We ran MACE-MPA-0 (machine-learned potential) on monoclinic Al3In3SbAs5 (space group #8) and found that its volume is 27.8 Å³ per atom.
We ran HSE on LaRh2In3 (space group P6/mmm) and found that its volume is 21.6 Å³ per atom.
When cubic AgInC4N4 (space group #215) (at 6 GPa) is calculated with PET-OMAD-S (machine-learned potential), the volume is 22.5 Å³ per atom.
We ran r²SCAN on hexagonal Mo3Rh2Ni (space group #187) and found that its volume is 14.1 Å³ per atom.
When rhombohedral Zn2BiSbO6 (space group #148) is calculated with DFT-LDA, the volume is 13.0 Å³ per atom.
We ran r²SCAN on rhombohedral NaRuF6 (space group #148) (-0.5% biaxial strain in the (0001) plane) and found that its volume is 14.4 Å³ per atom.
We ran DFT-LDA on WGe (space group P213) and found that its volume is 14.9 Å³ per atom.
We ran PET-OMat-S (machine-learned potential) on β-tin (space group #141) (-1.2% biaxial strain in the (100) plane) and found that its volume is 28.1 Å³ per atom. Measurements on unstrained Sn (I41/amd) find a volume of 27.06 Å³/atom (298 K, diffraction).